DFT results

U5BP2S2 [No. 166] by r2SCAN meta-GGA -> maximum magnetic moment on an individual atom 2.27 μB, modulus of the electron spin polarization P(E_F) 26 %
InMgTh [No. 189] by r2SCAN meta-GGA -> maximum magnetic moment on an individual atom 0.17 μB, saturation magnetic polarisation J_s 0.00 T, modulus of the electron spin polarization P(E_F) 0.0 %, energy advantage of parallel spin alignment over the best alternative arrangement -4.1 meV per magnetic atom
high-temperature V3O5 by r2SCAN meta-GGA -> maximum magnetic moment on an individual atom 1.43 μB, saturation magnetic polarisation J_s 0.72 T, modulus of the electron spin polarization P(E_F) 100 %, energy advantage of parallel spin alignment over the best alternative arrangement 43 meV per magnetic atom [expt.: V3O5 (P2/c): ordered moment 0.67 μB (for V, 1.5 K, neutron powder diffraction)]
CoFe3Lu2 [No. 166] by r2SCAN meta-GGA -> maximum magnetic moment on an individual atom 2.61 μB, saturation magnetic polarisation J_s 0.88 T, modulus of the electron spin polarization P(E_F) 9 %, energy advantage of parallel spin alignment over the best alternative arrangement 163 meV per magnetic atom
Fe4HfY [No. 216] by GGA-PBE -> maximum magnetic moment on an individual atom 1.97 μB, saturation magnetic polarisation J_s 0.82 T, modulus of the electron spin polarization P(E_F) 3 %, energy advantage of parallel spin alignment over the best alternative arrangement 102 meV per magnetic atom
FeOF [No. 187] by r2SCAN+U -> maximum magnetic moment on an individual atom 3.84 μB, saturation magnetic polarisation J_s 0.00 T, energy advantage of parallel spin alignment over the best alternative arrangement -269 meV per magnetic atom [expt.: FeOF (tetragonal, P42/mnm): ordered moment 4.8 μB (for Fe, neutron diffraction)]
InMn2KTe4 [No. 121] by r2SCAN+rVV10 -> maximum magnetic moment on an individual atom 4.39 μB, saturation magnetic polarisation J_s 0.00 T, energy advantage of parallel spin alignment over the best alternative arrangement -38 meV per magnetic atom
Fe2CoSiN4 [No. 31] by r2SCAN meta-GGA -> maximum magnetic moment on an individual atom 3.35 μB, saturation magnetic polarisation J_s 0.00 T, energy advantage of parallel spin alignment over the best alternative arrangement -468 meV per magnetic atom
Ag2Na5F8 [No. 65] by r2SCAN meta-GGA -> maximum magnetic moment on an individual atom 0.38 μB, saturation magnetic polarisation J_s 0.06 T, modulus of the electron spin polarization P(E_F) 91 %, energy advantage of parallel spin alignment over the best alternative arrangement 0.1 meV per magnetic atom
Hf3Gd2O9 [No. 1] by GGA-PBE -> maximum magnetic moment on an individual atom 6.77 μB, saturation magnetic polarisation J_s 0.00 T, energy advantage of parallel spin alignment over the best alternative arrangement -3 meV per magnetic atom
CrKIBr2 [No. 127] by r2SCAN+rVV10 -> maximum magnetic moment on an individual atom 3.64 μB, saturation magnetic polarisation J_s 0.31 T, modulus of the electron spin polarization P(E_F) 100 %, energy advantage of parallel spin alignment over the best alternative arrangement 60 meV per magnetic atom
Ir4Mn4P [No. 129] by r2SCAN meta-GGA -> maximum magnetic moment on an individual atom 3.63 μB, saturation magnetic polarisation J_s 0.00 T, modulus of the electron spin polarization P(E_F) 0.0 %, energy advantage of parallel spin alignment over the best alternative arrangement -195 meV per magnetic atom